First-principles data

At the r²SCAN level, YLF (P4/nbm) shows a volume of 11.7 Å³ per atom. Measurements on LiYF4 (I41/a) find a volume of 11.93 Å³/atom (diffraction).